First-principles data

BaMg2P2 [No. 164], +1.5% biaxial strain in the (0001) plane by GW (G0W0 from PBEsol) -> calculated band gap E_g 1.81 eV
ordered Ga0.5Al1.5O3 [No. 146] by GW (G0W0 from PBE) -> calculated band gap E_g 6.95 eV; vs lab value: Ga0.5Al1.5O3 (alloy, R-3c): band gap 7.88 eV (film, XPS energy-loss onset)
ordered Ga0.875Al0.125N [No. 156], +1% biaxial strain in the (0001) plane by HSE06@PBE -> calculated band gap E_g 3.31 eV
orthorhombic germanium monosulfide [No. 62], +3% biaxial strain in the (100) plane by PBE0 -> calculated band gap E_g 2.72 eV; vs lab value: unstrained GeS (orthorhombic distorted rocksalt, Pnma): band gap 1.7 eV